Q: What does r²SCAN+D4 give for Ge2Sb2Te5 (space group Cm)?
A: The formation energy from the elements is -0.08 eV/atom.
In experiments on Ge2Sb2Te5 (layered tetradymite-like, P-3m1), the formation enthalpy is -96.16 kJ/mol (298 K, silver-saturated, extrapolated from 455-505 K, EMF of galvanic cells).

Q: What does a fit to the RPA's screening (on r²SCAN's bands) give for antifluorite Rb2Te (space group Fm-3m)?
A: The inverse range of the dielectric screening is 1.04 Å⁻¹.

Q: What does a calculation of effective masses (r²SCAN on HSE06's structure, without spin-orbit coupling) give for Li4BeP2 (space group P-4m2)?
A: The r²SCAN mean hole effective mass m_h* is 0.43 m0, the conduction-band density of states effective mass is 1.01 m0, the minimum directional electron effective mass is 0.45 m0, the heaviest principal electron mass is 0.75 m0, the energy separation to the next conduction band at the CBM is 0.00 eV and the density of states effective mass of holes m_dh is 1.87 m0.

Task: estimate the DFT (r2SCAN) result for SrCa(TeO3)2 (space group P2_1/c).
Answer: volume 16.2 Å³/atom

Task: estimate the DFT (r2SCAN) result for TiB2 (space group R-3m).
Answer: volume 9.3 Å³/atom
In experiments on TiB2 (P6/mmm), the volume is 8.55 Å³/atom (diffraction).

Q: What does r²SCAN+rVV10 give for PI3 (space group P6_3cm)?
A: The formation energy from the elements is -0.06 eV/atom.
Measurements on PI3 (hexagonal, P63) find a formation enthalpy of -10.9 kcal/mol (298 K).

Q: What does DFT (r2SCAN) give for PtBeSi (space group P4/nmm)?
A: The formation energy from the elements is -0.39 eV/atom.

Task: estimate the DFT (r2SCAN) result for CuS (space group Amm2).
Answer: ρ_calc 4.72 g/cc, formation energy with respect to competing phases 17 meV atom⁻¹ and electronic density of states at the Fermi level N(E_F) 0.28 per eV per atom
Experimentally, CuS (covellite, P63/mmc) has a density of 4.7 g/cm³ (specific gravity).

Task: estimate the r²SCAN+rVV10 result for InTeI (space group Pmmn).
Answer: total magnetic moment per atom 0.00 μB per atom

Task: estimate the DFT (PBE) result for NbCrP (space group Pnma).
Answer: formation energy from the elements -0.75 eV/atom

Task: estimate the hybrid DFT (HSE06) result for TiO(SO4) (space group Pnma).
Answer: computed minimum vertical gap between the valence and conduction bands 4.96 eV

Q: What does r²SCAN+rVV10 give for TlCu2I3 (space group Cmcm)?
A: The total magnetic moment per atom is 0.00 μB per atom.

Task: estimate the DFT (r2SCAN) result for Ca2ScS3 (space group P-3m1).
Answer: minimum ħω_p over polarizations 1.40 eV, total solar absorptance of a smooth, flat surface 66 % and visible light transmittance of a film 200 nm thick 37 %

Task: estimate the r²SCAN+rVV10 result for Ga2TeS2 (space group I4_1md).
Answer: min ω_opt(Γ) 55 cm-1, highest zone-centre phonon wavenumber with the longitudinal-optical (LO) correction 392 cm-1 and mean infrared-active phonon frequency 133 cm-1

Task: estimate the DFT (r2SCAN) result for LiBH4 (space group P2_13).
Answer: ρ_calc 0.75 g/cc, formation energy with respect to competing phases 14 meV atom⁻¹ and E_coh per atom 3.21 eV/atom
Experimentally, LiBH4 (Pnma) has a density of 0.666 g/cm³.

Q: What does strained cells' levels (r²SCAN, without spin-orbit coupling) give for SnGeTe2 (space group R3m) (temperature: 600, bands: hse06, carriers: holes, doping: 19)?
A: The hole deformation potential is 3.2 eV.